Computed values

formula; symmetry; case; method; remark; result; measured
MoReSe4; P-6m2; -; LDA; -; formation enthalpy -0.43 eV atom⁻¹; -
KNa2AgO2; I4mm; -; MACE-MPA-0+D3(BJ) (machine-learned potential); -; formation enthalpy -1.14 eV atom⁻¹; -
NaInO2; R-3m; +1.6% biaxial strain in the (0001) plane; SevenNet-0 (machine-learned potential); -; "strain energy 5.065 meV atom⁻¹; avg. in-plane stress (+ = tension) 3.845 GPa"; -
WMoSe4; -; free-standing 2D crystal, +1% biaxial strain in its plane; GFN1-xTB (tight binding); -; calculated band gap 1.52 eV; -
Pd4GeSi; Pmmn; at 6 GPa; PBE; -; DOS near EF (about ±0.4 eV) 0.449 states/eV per atom; -
RuCo5; Amm2; -; PBE; -; "DOS near EF (about ±0.2 eV) 1.118 states/eV per atom; spin polarisation near the Fermi level -14.92 %; maximum site-projected spin moment 1.673 μB"; -
Ru2Ge3; P-4c2; -0.75% biaxial strain in the (001) plane; r2SCAN; -; strain component in the direction normal to (001) 0.667 %; -
Sr2AgTlO4; P4/mmm; -; PBE; -; formation enthalpy -1.39 eV atom⁻¹; -
AgCuZn2; P4/mmm; -; PBE; -; "DOS near EF (about ±0.2 eV) 0.255 states/eV per atom; average vF 11.98 10⁵ m/s"; -
Zn2SSe; P3m1; +1.6% biaxial strain in the (0001) plane, other dimensions held; LDA; -; conduction-band effective mass 0.12 mₑ; -
theta-TaN; P-6m2; -; PBE; -; average volume per atom 10.9 Å³ per atom; volume = 10.78 Å³/atom (diffraction)
Zr2Mo3C3Sn2; P3m1; on the lattice of Ge2Mo3C3Sn2; WC; -; DOS near EF (about ±0.2 eV) 0.666 states/eV per atom; -
MgZn3O4; Amm2; -; PBEsol; -; average volume per atom 12.4 Å³ per atom; -
Hg6S5Se; P3m1; -; PBEsol; -; average volume per atom 26.1 Å³ per atom; -
SiC; P63/mmc; -; r2SCAN; -; DOS near EF (about ±0.2 eV) 0.087 states/eV per atom; -
ilmenite MgSnO3; -; +1.5% uniaxial strain along [0001]; LDA; -; calculated minimum direct band gap 2.847 eV; -
rock-salt GeS; Fm-3m; -; LDA; -; "polycrystalline longitudinal sound velocity 5.739 km s⁻¹; transverse acoustic velocity vT in polycrystalline form 3.505 km s⁻¹; θD from elastic constants 436.0 K"; -
Cd3Sn5O8; Imm2; -; r2SCAN; -; calculated band gap 0.33 eV; -
BaPbTi2O6; P4/mmm; -2.25% biaxial strain in the (001) plane, other dimensions held; PBE; doubtful: it includes the strain energy of another functional's geometry; strain energy 44.82 meV atom⁻¹; -
Ti3V2Si3; P63/mcm; -3% biaxial strain in the (10-10) plane, other dimensions held; PBE; -; DOS near EF (about ±0.4 eV) 0.623 states/eV per atom; -
L11 PtCu; -; -; PBE; -; average volume per atom 14.0 Å³ per atom; -
Zn2STe; P3m1; -; PBEsol; doubtful: the gap is so narrow that the bands may be inverted; conduction-band effective mass 0.10 mₑ; -
Co2GeSi; P21; -0.5% uniaxial strain along [010]; PBE; -; "lattice parameter along the a axis 4.535 Å; unit cell dimension b 4.508 Å; c-axis length 4.551 Å; mass per unit volume 7.802 g cm⁻³; average nearest-neighbour interatomic distance 2.338 Å; shortest center-to-vertex distance in the Si coordination polyhedron 2.319 Å"; -
MgCd2CoO4; P3m1; -; SevenNet-0 (machine-learned potential); not the ground state; lowest optical phonon frequency at Γ (imaginary shown as negative) 39.19 cm^-1; -
In2PAs; P-4m2; +1.2% shear strain between [110] and [001]; PBEsol; doubtful: the gap is so narrow that the bands may be crossed or inverted; calculated minimum direct band gap 0.063 eV; -
GeSi2O6; C2; -; rigid-ion Morse (force field); -; compression modulus 28 GPa; -
Pb3Sb; Pmmm; -; LDA; -; DOS near EF (about ±0.2 eV) 0.535 states/eV per atom; -
Pb4SeTe3; R-3m; +1.2% biaxial strain in the (0001) plane; CHGNet 0.3.0 (machine-learned potential); -; "strain energy 0.570 meV atom⁻¹; avg. in-plane stress (+ = tension) 0.230 GPa"; -
RuRh; C2; -1% biaxial strain in the (010) plane; PBE; -; DOS near EF (about ±0.2 eV) 0.941 states/eV per atom; -
Fe3PtPdNi; Pmm2; -; PBE; -; formation enthalpy -0.11 eV atom⁻¹; -
Zn4Te3S; Cc; P1 order with 42% unlike pairs; PET-OMAD-S (machine-learned potential); -; "arithmetic mean of the Voigt and Reuss shear moduli 24.56 GPa; E_Hill 63.87 GPa; largest normal-mode wavenumber at the simulation cell's Brillouin-zone center 269.7 cm^-1; total energy with respect to the Cm-ordered phase -3.797 meV atom⁻¹; Poisson's ratio (Hill) 0.300; polycrystalline longitudinal sound velocity 3.962 km s⁻¹"; -
GeSi3; R3m; -; Tersoff (force field); without LO-TO splitting; highest optical phonon frequency at Γ 518 cm^-1; Si0.75Ge0.25 (diamond-type random alloy, Fd-3m): highest zone-centre phonon = 502 cm⁻¹ (film, 300 K, Raman scattering)